Simulation summary

cubic magnesium germanide by PET-OMat-S (machine-learned potential) -> Voigt–Reuss–Hill shear modulus 37.05 GPa, Young's modulus (Voigt–Reuss–Hill average) 89.46 GPa, elastic constant C11 103.9 GPa, elastic constant C12 24.50 GPa, elastic constant C44 35.39 GPa, Poisson's ratio νH in the Hill approximation 0.207 [experiment: shear modulus = 46.8 GPa (Voigt average from measured stiffnesses), C11 = 117.9 GPa (sound velocities), C12 = 23 GPa (sound velocities), C44 = 46.5 GPa]
ZrCdO2Se (#123) by PBE (remark: doubtful: it includes the strain energy of another functional's geometry) -> formation enthalpy -1.79 eV atom⁻¹
silver nitrate (#160) by PET-MAD-S 1.6+D3(BJ) (machine-learned potential) -> average volume per atom 11.9 A^3/atom [experiment: AgNO3 (Pbca): volume = 12.97 Å³/atom (diffraction)]
FeCdMg2O4 (#123), under 10 GPa by PBEsol -> magnetic moment 0.37 μB/atom
SnPdAg2 (#156) by PET-OMat-S (machine-learned potential) -> Voigt–Reuss–Hill shear modulus 14.41 GPa, Young's modulus (Voigt–Reuss–Hill average) 40.71 GPa, elastic constant C11 84.01 GPa, elastic constant C12 65.33 GPa, elastic constant C13 72.78 GPa, elastic constant C33 128.9 GPa
In4Co2Gd5 (#55) by PBE+U -> highest spin moment of any atom 7.060 Bohr magnetons
half-Heusler MnPdSb (F-43m), spins ferromagnetic by AM05 -> density of electronic states g(E) within roughly 0.4 eV on either side of the Fermi level 0.308 states/eV per atom, spin polarization near the Fermi level 45.70 %, highest spin moment of any atom 4.136 Bohr magnetons [experiment: MnPdSb (half-Heusler, F-43m): ordered moment = 3.95 μB (for Mn, spin moment only, XMCD sum rules)]
Zn2SeTe (P2) by MACE-MPA-0 (machine-learned potential) -> incompressibility 58 GPa
Eu2Pt3Si5 (Ibam) by PBE+U -> highest spin moment of any atom 6.670 Bohr magnetons
NaF (P63/mmc) by LDA -> crystallographic density Dx 2.491 g/cm^3, mean distance to the closest neighbouring atom 2.195 Å, unit-cell edge length a 3.801 Å, c-axis length 4.472 Å, minimum nearest-neighbour distance for Na 2.195 Å [experiment: NaF (villiaumite, cubic, Fm-3m): density = 2.79 g/cm³]
GaAuGeTe4 (#39) by PET-MAD-S 1.6 (machine-learned potential) -> formation enthalpy -0.13 eV atom⁻¹
Ge2Si3C3Sn2 (#160), -2% isotropic strain within the (0001) plane by PBEsol -> unit-cell edge length a 3.518 Å, c-axis length 45.09 Å, crystallographic density Dx 5.184 g/cm^3, mean distance to the closest neighbouring atom 2.085 Å, smallest first-neighbour distance of tin 2.164 Å, maximum distance from Sn to its first-shell neighbors 2.176 Å
TaMo (Cmmm), +0.8% biaxial strain in the (001) plane by PBE -> unit-cell edge length a 3.259 Å, unit-cell edge length b 4.707 Å, c-axis length 4.442 Å, crystallographic density Dx 13.49 g/cm^3, mean distance to the closest neighbouring atom 2.755 Å, smallest first-neighbour distance of molybdenum 2.755 Å
TiSiC2 (P63mc) by CHGNet 0.3.0 (machine-learned potential) -> average volume per atom 11.6 A^3/atom
Ru2SrBaO6 (#225), -1.5% isotropic strain within the (111) plane by LDA -> magnetic moment 0.20 μB/atom
Fe2SbTe (#187), +1.6% strain along the [0001] axis, no transverse cell relaxation by PBEsol -> density of electronic states g(E) within roughly 0.2 eV on either side of the Fermi level 0.855 states/eV per atom, mean Fermi velocity ⟨vF⟩ 3.197 10⁵ m/s, spin polarization near the Fermi level -23.70 %, highest spin moment of any atom 1.263 Bohr magnetons, energy relative to the unstrained structure 3.214 meV/atom, axial stress under uniaxial loading (tensile positive) 3.724 GPa